crystal	space group	case	theory	remark	result	measured
AgCu2Co	P-6m2	-	GGA-PBE	-	net moment 0.42 μB/atom	-
rhombohedral NbTaAg2O6	R-3	-	GGA-PBEsol	-	lowest optical phonon at the zone centre (negative if imaginary) -106.0 cm⁻¹; mean electronic relative permittivity 7.675; long-wavelength refractive index (mean over directions) 2.770	-
tetragonal ordered Zr0.5Ti0.5N	P4/mmm	-0.5% uniaxial strain along [001]	GGA-PBEsol	-	density of states within about 0.2 eV of the Fermi level 0.397 states/eV per atom; mean Fermi velocity 7.640 10⁵ m/s; energy relative to the unstrained cell 0.582 meV/atom; uniaxial stress, positive in tension -3.021 GPa	-
rhombohedral Mn2OTe	R-3m	-	GGA-PBE	doubtful: it includes the strain energy of another functional's geometry	energy of formation -0.40 eV/atom	-
face-centered cubic Nb	-	-	MEAM (force field)	-	volume 18.1 Å³/atom	Nb (Im-3m): volume = 18.56 Å³/atom (diffraction)
tetragonal RuScLa2O6	P4/mmm	at 3 GPa	GGA-PBEsol	-	density of states within about 0.2 eV of the Fermi level 0.339 states/eV per atom	-
hexagonal AlLaO3	P63/mmc	-	HSE06@PBE	-	calculated band gap 4.90 eV	AlLaO3 (perovskite): band gap = 5.6 eV (d-state bandgap)
cubic ordered InSb0.75P0.25	P-43m	-	GGA-PBE	-	bulk modulus 41 GPa	-
SnVSe4	-	2D sheet	GGA-PBE	doubtful	density of states within about 0.2 eV of the Fermi level 0.471 states/eV per atom; spin polarisation near the Fermi level 55.76 %; largest spin moment on one atom 0.862 μB	-
trigonal SiGe11	P3m1	-	PET-MAD-S 1.6 (machine-learned potential)	-	energy of formation 0.02 eV/atom	-
orthorhombic Co6Sr4SO16	Fmm2	-	PBE+U	-	largest spin moment on one atom 2.940 μB	-
tetragonal Al3P2As	I-4m2	-	GGA-PBE	-	volume 21.7 Å³/atom	-
monoclinic PdPtGeSi	P21/m	-	MACE-MPA-0 (machine-learned potential)	-	lowest optical phonon at the zone centre (negative if imaginary) 59.22 cm⁻¹	-
Ag5CuSn2	Pmm2	-	PET-OMat-S (machine-learned potential)	-	lowest optical phonon at the zone centre (negative if imaginary) 30.98 cm⁻¹	-
cubic Co	Fm-3m	-	MACE-MPA-0 (machine-learned potential)	-	bulk modulus 206 GPa	bulk modulus = 182 GPa (300 K)
trigonal SnPdAuIn	P3m1	-	PET-MAD-S 1.6 (machine-learned potential)	-	elastic constant C44 44.29 GPa; Poisson's ratio (Hill average) 0.379	-
SrZrNi10	P6/mmm	-	PET-OMat-S (machine-learned potential)	-	shear modulus (Hill average) 67.56 GPa; Young's modulus (Hill average) 175.6 GPa; elastic constant C11 226.2 GPa; elastic constant C12 108.0 GPa; elastic constant C13 92.64 GPa; elastic constant C33 279.0 GPa	-
cubic AlInO3	Pm-3m	-	revTPSS	-	volume 10.0 Å³/atom	-
rhombohedral MgS2	R-3m	started as C2/m	GGA-PBE	without LO-TO splitting	top optical phonon 495 cm-1	-
cubic ordered LiBr0.5Cl0.5	Fd-3m	-	r²SCAN	-	density 2.913 g/cm³; mean distance to the nearest neighbour 2.620 Å; lattice constant a 10.56 Å	-
tetragonal Si5C3Ge2	I-4m2	-	PET-MAD-S 1.6 (machine-learned potential)	-	lowest optical phonon at the zone centre (negative if imaginary) 100.9 cm⁻¹	-
hexagonal PdS2	P63/mmc	-	PBE+D3(BJ)	-	density 4.686 g/cm³; mean distance to the nearest neighbour 2.228 Å; lattice constant a 3.860 Å; lattice constant c 9.368 Å; shortest distance from Pd to another atom 2.466 Å	PdS2 (Pbca): density = 4.75 g/cm³
tetragonal ordered AlP0.4As0.6	I-4m2	+2% uniaxial strain along [100]	GGA-PBEsol	-	static permittivity 11.2	-
tetragonal AlAuTeSe	P4/nmm	-	GGA-PBEsol	-	density 7.960 g/cm³; mean distance to the nearest neighbour 2.603 Å; lattice constant a 3.788 Å; mean distance from the Te site to its 3 nearest neighbours 2.808 Å	-
Mg2Cd3O5	R3m	-	SevenNet-0+D3(BJ) (machine-learned potential)	-	volume 14.7 Å³/atom	-
orthorhombic SnPbNF	Amm2	-	SCAN	doubtful: it includes the strain energy of another functional's geometry	energy of formation -0.54 eV/atom	-
tetragonal BiCd4YO4	P4/mmm	-	GGA-PBE	-	volume 19.0 Å³/atom	-
wurtzite GaAs	P63mc	+1.2% uniaxial strain along [11-20]	GGA-PBE	without LO-TO splitting	top optical phonon 256 cm-1	GaAs (P63mc): highest zone-centre phonon = 267 cm⁻¹ (nanostructure, Raman scattering at room temperature)
tetragonal SnCuO2	I4mm	-	MACE-MPA-0 (machine-learned potential)	-	shear modulus (Hill average) 30.99 GPa; Young's modulus (Hill average) 84.68 GPa; elastic constant C11 133.2 GPa; elastic constant C12 103.9 GPa; elastic constant C13 76.19 GPa; elastic constant C33 170.2 GPa	-
orthorhombic TaZrSi2	Pmmm	-	GGA-PBE	doubtful: it includes the strain energy of another functional's geometry	energy of formation -0.35 eV/atom	-
orthorhombic Ga3NiY	Cmmm	-	LAK	doubtful	density of states within about 0.2 eV of the Fermi level 0.544 states/eV per atom	-
rhombohedral PbAg2Ba	R-3m	on the lattice of BaAg2Ga	GGA-PBEsol	-	mean distance to the nearest neighbour 2.901 Å; mean distance from the Pb site to its 6 nearest neighbours 2.750 Å	-